DFT results

With r²SCAN, we obtain for TlCu₃Se₂(100) surface (C2/m) (13.8 Å thin film) a specific surface energy of 0.45 J/m^2.

Calculations on a neutral C-on-S antisite defect (C_S) (next to 3 Sc and 3 Y) in YSc₃C₂S₂ (P3m1) (supercell size: 32 atoms, reference: pure elements) with HSE06 (remark: doubtful: it includes the strain energy of another functional's geometry) yield a ΔE_f of 7.09 eV.

With PBEsol, we obtain for a neutral N interstitial (Nᵢ) in Sc₆PtTe₂ (P31m) (27 atoms/cell) a density of electronic states g(E) within roughly 0.4 eV on either side of the Fermi level of 0.937 states/eV per atom.

Calculations on a neutral Mo-on-W antisite defect (Mo_W) (next to 5 S and 1 Te) in WMoS₃Te (Pm) (supercell size: 24 atoms, reference: pure elements) with r2SCAN+D3(BJ) yield a ΔE_f of -0.31 eV.

With r²SCAN, we obtain for Ru₃GeSi₂(110) surface (P4/mmm) (8.3 Å thin film) a workfunction of 4.87 eV.

Calculations on CaSe₂O₅(001) surface (C2/c) (13.4 Å thin film) with HSE06 yield a calculated band gap E_g of 4.95 eV.

With HSE06, we obtain for N replacing S (N_S) (site 2 of 3) in NbW₂S₃Te₃ (Cm) (1 out of 9) a density of electronic states g(E) within roughly 0.4 eV on either side of the Fermi level of 0.291 states/eV per atom.

With r²SCAN, we obtain for Sb replacing Co (Sb_Co) (6-fold site) in Hf₄Co₇Ge₆ (Im3̄m) (1 out of 14) a density of electronic states g(E) within roughly 0.4 eV on either side of the Fermi level of 0.679 states/eV per atom.

With HSE06, we obtain for tavorite LiCoSO₄F a calculated largest eigenvalue gap in the neighborhood of the Fermi level of 4.838 eV, a calculated energy gap between occupied and unoccupied states of 4.838 eV and a largest local spin magnetic moment μ_spin of 2.723 μ_B.

With r²SCAN, we obtain for HoAuPb (F4̄3m) a total magnetic moment per atom of 1.21 μ_B/atom.

With HSE06, we obtain for La substituting for Sr in SrCuO2 (Cmcm) (1 in 8) a density of electronic states g(E) within roughly 0.4 eV on either side of the Fermi level of 0.160 states/eV per atom.

Calculations on an ultrathin sheet of PdSnS₄ (P2/m) (2 layers thick) with LDA yield a calculated minimum direct band gap of 1.044 eV.

Calculations on Fe₃Co₆Ni₂Pd₄ (Cm) with PBEsol yield a density of 9.920 g/cm³, an average nearest-neighbour interatomic distance of 2.480 Å, an a of 4.448 Å, a lattice parameter b of 7.696 Å, a lattice parameter c of 10.53 Å and a β (conventional cell) of 98.56 degrees.

With r²SCAN, we obtain for Rh₅Cu(010) surface (C2/m) (3.8 Å thin film) an average nearest-neighbour interatomic distance of 2.555 Å, a slab thickness between the outermost nuclei of 1.945 Å and a shortest interatomic distance of 2.543 Å.

With LDA, we obtain for neutral interstitial Y (Yᵢ) in B1 YSe (32 atoms/cell) a density of electronic states g(E) within roughly 0.4 eV on either side of the Fermi level of 0.502 states/eV per atom.

With r²SCAN, we obtain for a neutral La-on-Pd antisite defect (La_Pd) (site 1 of 3) in La₂Pd₄Zn₃In (P4̄m2) (30 atoms/cell) an average displacement of first-nearest-neighbor atoms away from the defect site of 0.297 Å and a displacement d_max of the most displaced host atom of 0.364 Å.

With PBEsol, we obtain for TaRhCoZn (I4̄m2) a formation energy of -0.39 eV per atom.

With HSE12, we obtain for Sb replacing S (Sb_S) in a sheet of SnSSe (1 out of 12) (remark: doubtful) a conduction band minimum below the vacuum level of 5.34 eV.

With HISS, we obtain for Ba₄CaTe₅(112̄0) surface (R3̄m) (4.8 Å thin film) a conduction band minimum below the vacuum level of 1.81 eV.

With r²SCAN, we obtain for Nb₂Mn₃Al (P6₃/mmc) a density of electronic states g(E) within roughly 0.4 eV on either side of the Fermi level of 0.924 states/eV per atom, a spin polarization near the Fermi level of 36.21 % and a largest local spin magnetic moment μ_spin of 1.363 μ_B.

With r2SCAN+SOC, we obtain for Nb₃C₂(0001) surface (R3̄c) (12.5 Å thin film) a density of electronic states g(E) within roughly 0.2 eV on either side of the Fermi level of 0.499 states/eV per atom.

Calculations on Ca replacing Zr (Ca_Zr) in ZrO₂ (Pca2₁) (x_Ca = 25%) with r²SCAN yield an a of 5.232 Å, a lattice parameter b of 5.240 Å, a lattice parameter c of 5.303 Å, an average nearest-neighbor distance at the 7-coordinate dopant site of 2.366 Å and a volume change per atom of 6.252 %.

Calculations on a neutral S-on-B antisite defect (S_B) in SrYBS₄ (P2₁/m) (28 atoms/cell) with r2SCAN+D3(BJ)-ATM yield a total magnetic moment per cell of 1 μ_B and a largest local spin magnetic moment μ_spin of 0.210 μ_B.

With r2SCAN+D3(BJ)+SOC, we obtain for AuCu₇Sn₈ (P2/m) a density of electronic states g(E) within roughly 0.4 eV on either side of the Fermi level of 0.315 states/eV per atom.

Calculations on a neutral Cd vacancy (V_Cd) (site 1 of 3) in Cd₅S₃Se₂ (C2) (30 atoms/cell) with HSE06 yield a calculated largest eigenvalue gap in the neighborhood of the Fermi level of 1.873 eV and a calculated energy gap between occupied and unoccupied states of 1.873 eV.

Calculations on Cd substituting for Ca (14-fold site) in Ca9Sn3O2 (P-3m1) (1 in 18) with r²SCAN yield an a of 6.900 Å, a lattice parameter c of 8.444 Å, an average nearest-neighbor distance at the 2-coordinate dopant site of 2.675 Å and a volume change per atom of 0.011 %.

Calculations on a neutral Li interstitial in ZrTiGe4O12 (C2) (36-atom cell) with HSE06 yield a calculated largest eigenvalue gap in the neighborhood of the Fermi level of 3.340 eV, a calculated energy gap between occupied and unoccupied states of 1.750 eV, a total magnetic moment per cell of 1 μ_B and a largest local spin magnetic moment μ_spin of 0.732 μ_B.

With LDA, we obtain for zinc-blende ZnS (F4̄3m) a bulk modulus of 85 GPa. Experimentally, ZnS (F-43m) has a bulk modulus of 77.1 GPa.

Calculations on Zn₅Pb₃Si₄ (P4̄3m) with WC (remark: doubtful: the cell and its end members may not have kept one structure) yield a ΔE_mix vs. Fm3̄m Zn₂Si and Fm3̄m Pb₂Si of 143.4 meV per atom.

With PBEsol, we obtain for Ca₂AgN (Cmcm) a minimum optical phonon frequency ω_min at the Γ point (imaginary modes negative) of 56.43 cm-1.

With SG4, we obtain for the (10-10) surface of Sc2Hf3N4 (P-3m1) (11.0 Å film) (remark: doubtful: it includes the strain energy of another functional's geometry) a specific surface energy of 2.91 J/m^2.

With WC, we obtain for AgCdGaTe₃(010) surface (Cm) (6.7 Å thin film) an E_vac − E_VBM of 5.04 eV.